We ran r²SCAN+rVV10 on ordered Hf0.75Zr0.25S2 (R-3m) and found that its G is 34 GPa and its E is 82 GPa.
When SrRh2As2 (I4/mmm) is calculated with r2SCAN, the E_f is -0.9 eV atom⁻¹.
We ran r2SCAN on CuMgBa (P4/nmm) and found that its atomic volume is 30 Å³/atom.
When V8BaO21(011) surface (P-1) is calculated with r2SCAN, the valence band maximum below the vacuum level is 7.4 eV.
When ZrLi2O3 (Fddd) is calculated with HSE06, the calculated bandgap is 5.8 eV. Experiment gives ZrLi2O3 (C2/c) a smallest direct gap of 5.5 eV (powder, UV-vis diffuse reflectance).
We ran r²SCAN+rVV10 on SnTiHf2O8 (P2) and found that its E_f is -3.2 eV atom⁻¹.
We ran G₀W₀@r²SCAN on BiTa6O30As5 (P-4) and found that its calculated QP gap at the G0W0 level is 3.46 eV.
When a H interstitial (H(i)) in Nb14InLi13O28 (P-3) is calculated with r²SCAN, against HSE06's band edges, the ΔE_form(H_i, q = +1) at the VBM is 2.02 eV.
When ZnW2N4 (Pmn21) is calculated with r2SCAN, the calculated bandgap is 0.0 eV.
We ran r2SCAN on the neutral N vacancy (V(N)) in Mn3N (P6_322) and found that its change in total supercell magnetisation on introducing a vacancy is 0.24 μ_B.
When GaNbGe(131) surface (Cmcm) is calculated with r2SCAN (remark: on (131), with the saddle 0.40 eV below the gas), the r2SCAN E_act for surface dissociation of H2 (gas-phase initial state) is 0 eV.
When AlRu2Ge2(110) surface (I4/mmm) is calculated with r2SCAN, the E_surf is 1.0 J m⁻².
We ran r2SCAN on the (105) surface of ScIr2Si2 (I4/mmm) and found that its E_vac − E_F is 4.3 eV.
When Rh8Lu6O21 (C2/c) is calculated with r2SCAN, the magnetic moment per atom is 0.0 Bohr magnetons per atom.
When AuI (Cmcm) is calculated with rev-vdW-DF2, the E_f is 0.1 eV atom⁻¹. In experiments on AuI (P42/ncm), the formation enthalpy is 0.2 kcal/mol, or 0.0043 eV/atom (298 K).
We ran r²SCAN+rVV10 on Ga3Ge2As3 (I2_13) and found that its magnetic moment per atom is 0.0 Bohr magnetons per atom.
When NiErSi (Pnma) is calculated with r2SCAN, the bulk modulus is 124 GPa.
We ran HSE06 on CdCeBa2O5 (Ima2) and found that its calculated bandgap is 4.0 eV.
We ran r2SCAN on MoNbInO7 (P2_1/m) and found that its electronic part of the relative permittivity at the r²SCAN level is 5.04.
When InTl3O6 (R3) is calculated with HSE06, the atomic volume is 14 Å³/atom.
We ran r2SCAN on Sc3La2Na (P-3m1) and found that its calculated density is 3.95 g/cm³, its energy relative to the most stable decomposition products is 120 meV atom⁻¹, its cohesive energy is 3.38 eV atom⁻¹ and its electronic density of states at the Fermi level N(E_F) is 0.72 per eV per atom.
We ran r2SCAN on Na7O6P(201) surface (Pna2_1) (remark: may be polar) and found that its E_surf is 0.6 J m⁻².
When WO3 (I23) (ion: O, by: vacancy, directions: 3) is calculated with r²SCAN+U (on a learned potential's structures, which DFT didn't relax again where its forces were small, with any size correction from that potential's own relaxations) (remark: here with no correction for the supercell's size), the 3D O vacancy migration barrier is 0.33 eV.
When Al2Co4NaTe2 (P4/mmm) is calculated with r2SCAN, the atomic volume is 17 Å³/atom.
We ran r²SCANh on Ag4Mg3TeO8 (R-3m) and found that its calculated bandgap is 1.6 eV.
When AlGa2In5As8 (P-4) is calculated with HSE06, the magnetic moment per atom is 0.0 Bohr magnetons per atom.
We ran HSE06 on CuLaOSe (P4/nmm) and found that its magnetic moment per atom is 0.0 Bohr magnetons per atom.
When a H interstitial (H(i)) in Sc2Ca2O5 (Pbam) is calculated with the study of a defect (r²SCAN, against HSE06's band edges), the mid-gap defect formation energy in the most favourable chemical-potential limit is 0.72 eV.
When Au3Ti8N6 (R-3m) is calculated with r2SCAN, the calculated density is 8.78 g/cm³, the cohesive energy is 5.99 eV atom⁻¹ and the electronic density of states at the Fermi level N(E_F) is 0.46 per eV per atom.
We ran r2SCAN on the (010) surface of LiHgGaS3 (Cc) and found that its E_surf is 0.3 J m⁻².
We ran r²SCAN+rVV10 on Sn2Ru8Fe2Ti5Si3 (I4/mmm) and found that its E_f is -0.7 eV atom⁻¹.
When TiZr3Ba4O12 (P4/mmm) is calculated with HSE06, the magnetic moment per atom is 0.0 Bohr magnetons per atom.